When CuH (P63mc) is measured, the volume is 8.36 Å³/atom (diffraction).
Q: What does SCAN give for wurtzite CuH?
A: The mean atomic volume is 8 Å³ per atom.

Experimentally, Sr2TiO4 (I4/mmm) has a volume of 13.58 Å³/atom (diffraction).
Q: What does HSE06 give for K2NiF4-type Sr$_2$TiO$_4$?
A: The mean atomic volume is 14 Å³ per atom.

Task: estimate the vdW-DF-cx result for KB$_3$O$_5$ [P2$_1$/c].
Answer: mean atomic volume 12 Å³ per atom

In experiments on CeB4 (P4/mbm), the volume is 10.64 Å³/atom (diffraction).
Task: estimate the LAK result for CeB4 [P4/mbm].
Answer: mean atomic volume 11 Å³ per atom